First-principles data

With Stillinger-Weber (force field), we obtain for Zn₃S₂Te [P3m1] (+1% biaxial strain in the (0001) plane) a volume of 23 Å³/atom.

With DFT-PBE, we obtain for L10 PtFe [P4/mmm] a density of 14.89 g/cm³, a mean distance to the nearest neighbour of 2.695 Å, a lattice constant a of 2.726 Å, a lattice constant c of 3.767 Å and a mean distance from the Fe site to its 12 nearest neighbours of 2.705 Å. Experiment gives it a = 2.722, c = 3.7 Å (diffraction). Experiment gives PtFe (tetraferroplatinum, tetragonal, P4/mmm) a density of 15.16 g/cm³.

Calculations on ScPb2SbO6 [P4/mmm] (+3.6% biaxial strain in the (100) plane) with MACE-MPA-0 (machine-learned potential) yield an energy relative to the unstrained cell of 27.02 meV/atom and a mean in-plane stress, positive in tension of 8.200 GPa.

Calculations on Zn₅Ca [P6/mmm] with DFT-PBEsol yield a density of states within about 0.2 eV of the Fermi level of 0.335 states/eV per atom.

Calculations on CuNi2O3 [P-3m1] with WC yield a magnetic moment of 0.5 μB/atom.

With GW (G₀W₀@PBE), we obtain for Na3Cl2Br [P-6m2] a computed band gap of 6.5 eV.

With DFT-PBE, we obtain for CuLaSbO [P4/nmm] a density of 6.769 g/cm³, a mean distance to the nearest neighbour of 2.511 Å, a lattice constant a of 4.087 Å, a lattice constant c of 9.991 Å and a mean distance from the Cu site to its 8 nearest neighbours of 2.766 Å.

With SevenNet-l3i5 (machine-learned potential), we obtain for Al₂Ga₂Ca [C2/m] a shear modulus (Hill average) of 12.05 GPa and a Young's modulus (Hill average) of 33.70 GPa.

With GW (G₀W₀@LDA), we obtain for cubic PbCsBr₃ (+5.4% shear strain between [001] and [110]) a computed band gap of 2.4 eV.

With DFT-PBEsol, we obtain for ordered K₀.₅Rb₀.₅AuO₂ [Amm2] (-1% biaxial strain in the (001) plane) a computed smallest direct gap of 1.883 eV.

Calculations on GaAlO₃ [R3c] (+1.2% biaxial strain in the (0001) plane) with PBE0 yield a computed smallest direct gap of 6.628 eV. When GaAlO3 (alloy, R-3c) is measured, the band gap is 6.45 eV (film, XPS energy-loss onset).

With DFT-PBEsol, we obtain for IrRu₂NbO₈ [Imm2] a computed band gap of 0.0 eV.